Simulation summary

TaNbN [#129] was studied in DFT-PBEsol, where its a equals 3.120 Å, its unit cell dimension c equals 7.917 Å, its density ρ equals 12.41 g/cm^3, its mean nearest-neighbour (NN) spacing equals 2.199 Å and its smallest interatomic separation equals 2.194 Å.
Within DFT-PBEsol, ordered ZnS0.8Se0.2 [#8] is found to have a minimum optical phonon frequency ω_min at the Γ point (imaginary modes negative) of 66.84 cm⁻¹, a relative permittivity ε_r (electronic contribution, averaged over directions) of 6.328 and a directionally averaged long-wavelength refractive index of 2.515.
HfZrGe2O8 [#89] was studied in vdW-DF-cx (remark: doubtful), where its conduction-band effective mass equals 1.38 m0.
In the lab, undoped GeS0.5Se0.5 (alloy, Pnma) shows a band gap of 1.38 eV (polarised absorption and photoreflectance). A neutral S-on-Se antisite defect in ordered GeS0.5Se0.5 [#31] (biaxially strained by +2.4% in the (010) plane (ordered-cell indices), supercell of 32 atoms) was studied in HSE06@PBE, where its computed widest band gap in the vicinity of the Fermi level equals 1.696 eV and its computed HOMO-LUMO energy gap ΔE_HL equals 1.696 eV.
Within DFT-PBEsol, the C40 NbSi2 (0001) surface (8.8-Å-thick slab) is found to have a surface formation energy of 2.50 J/m².
Within PBE0@PBE, the OsSbSe (010) surface [#14] (12.6-Å-thick slab) is found to have an EA of 4.37 eV.
Within rVV10, AlB3P4 [C2/m] is found to have a mean atomic volume of 16.9 Å³ per atom.
RuCuAl2 [#123] was studied in DFT-PBEsol, where its a equals 3.040 Å, its unit cell dimension c equals 5.657 Å, its density ρ equals 6.944 g/cm^3, its mean nearest-neighbour (NN) spacing equals 2.562 Å and its smallest interatomic separation equals 2.550 Å.
Within DFT-r2SCAN, Ga3P2As [Cm] is found to have an a of 12.95 Å, a b-axis length of 3.905 Å and a unit cell dimension c of 11.04 Å.
When TiAl2 (Cmmm) is measured, the volume is 16.09 Å³/atom (diffraction). r-TiAl2 was studied in PET-OMAD-S (machine-learned potential), where its mean atomic volume equals 15.6 Å³ per atom.
Within DFT-r2SCAN, Co2Ir7Ag2Cu [#6] is found to have a magnetic moment per atom of 0.44 μB per atom.
When MnSi (P213) is measured, the volume is 11.82 Å³/atom (diffraction). B20 MnSi was studied in MACE-MPA-0 (machine-learned potential), where its mean atomic volume equals 11.8 Å³ per atom.
Within DFT-PBEsol, Nb6PbSi [#200] is found to have a bulk elastic modulus of 183 GPa.
Within LAK, Ti2TaNbC4 [#8] is found to have a density of states N(E) averaged over approximately E_F ± 0.4 eV of 0.271 states/eV per atom.
Within DFT-PBE, a Fe-for-Mo substitution (next to 6 Se) in WMoSe3Te [#156] (on 1 of 6 sublattice sites) is found to have a M_tot per cell of 0.000 Bohr magnetons and a largest atomic spin magnetic moment of 0.000 Bohr magnetons.
Within WC, a neutral vacancy on the N sublattice (next to 1 Ge) in MgGeN2 [#156] (36-site supercell) (remark: doubtful) is found to have a M_tot per cell of 0.111 Bohr magnetons and a largest atomic spin magnetic moment of 0.004 Bohr magnetons.